BaPd(IO3)4 (P1): theory against experiment

Band gap
- calculated, r2SCAN with spin-orbit coupling, on the r2SCAN structure: 2.28 eV
- calculated, r2SCAN meta-GGA: 2.35 eV
- calculated, r2SCAN with its own U and V, on the r2SCAN structure: 3.86 eV
- calculated, vdW-DF3-opt2: 1.90 eV
- calculated, HSE06 hybrid DFT: 3.86 eV
- calculated, DFT (PBEsol): 1.94 eV
- calculated, PBE0: 4.72 eV
- calculated, DFT-LDA: 1.77 eV
- calculated, PBEsol with ACBN0's U's, on the r2SCAN structure: 2.49 eV
- calculated, G₀W₀@r2SCAN, on the r2SCAN structure: 4.13 eV
- calculated, rev-vdW-DF2: 1.91 eV
- calculated, DFT (PBE): 1.91 eV
- calculated, G₀W₀@HSE06, on the r2SCAN structure: 4.94 eV
- calculated, mBJ, on the r2SCAN structure: 2.51 eV
- measured: 1.97 eV (UV-vis diffuse reflectance)

Volume
- calculated, DFT (PBEsol): 16.14 Å³/atom
- calculated, HSE06 hybrid DFT: 17.49 Å³/atom
- calculated, r2SCAN meta-GGA: 16.9 Å³/atom
- calculated, HSEsol: 16.13 Å³/atom
- calculated, optB86b-vdW: 16.09 Å³/atom
- calculated, SCAN: 16.56 Å³/atom
- calculated, PBE0: 17.46 Å³/atom
- calculated, r2SCAN+D4: 16.35 Å³/atom
- calculated, B3LYP: 18.69 Å³/atom
- calculated, vdW-DF2: 18.3 Å³/atom
- calculated, rVV10: 16.66 Å³/atom
- calculated, DFT (PBE): 18.14 Å³/atom
- calculated, BEEF-vdW: 18.52 Å³/atom
- calculated, DFT-LDA: 14.8 Å³/atom
- measured: 16.60 Å³/atom (293 K, diffraction)